- orthorhombic dibarium silicate, Cr substituting for Si, 1 in 4: hybrid DFT (HSE06) theoretical largest energy gap near the Fermi level 3.710 eV, theoretical occupied-unoccupied gap 3.710 eV, total magnetic moment per cell 2 μB, max. atomic spin moment ms 1.589 μB
- orthorhombic ordered Ta0.9375Nb0.0625 [Cmmm], Mo substituting for Ta (site 2 of 7), 1 in 45: DFT (r2SCAN) substitutional energy -0.37 eV
- trigonal HfZr3Sn2N2 [P3m1], neutral Zr-on-Hf antisite defect, 32-atom cell: DFT (r2SCAN) average nearest-neighbor outward relaxation at the defect site 0.047 Å, maximum host-atom displacement 0.047 Å
- CoCrP2 [P21/m]: SevenNet-l3i5 (machine-learned potential) bulk modulus 184 GPa
- MgAl2GeO6 [C2/c], (010) surface, 10.2 Å film: HISS (remark: doubtful: it includes the strain energy of another functional's geometry) specific surface energy 1.61 J/m^2
- rhombohedral zirconium(IV) telluride [R-3m]: HSE06+D3(BJ) (remark: doubtful: it includes the strain energy of another functional's geometry) formation energy -1.00 eV per atom [experiment: ZrTe2 (P-3m1): formation enthalpy = -294.1 kJ/mol, or -1.016 eV/atom (powder, 298.15 K, fluorine combustion calorimetry)]
- trirutile nickel tantalate, Zn substituting for Ta, 1 in 8: GAM (remark: doubtful: it includes the strain energy of another functional's geometry) substitutional energy 8.06 eV
- monoclinic Ag2Ga2SSe3 [C2], (100) facet, 10.9 Å film: HISS theoretical direct gap Eg,dir 2.748 eV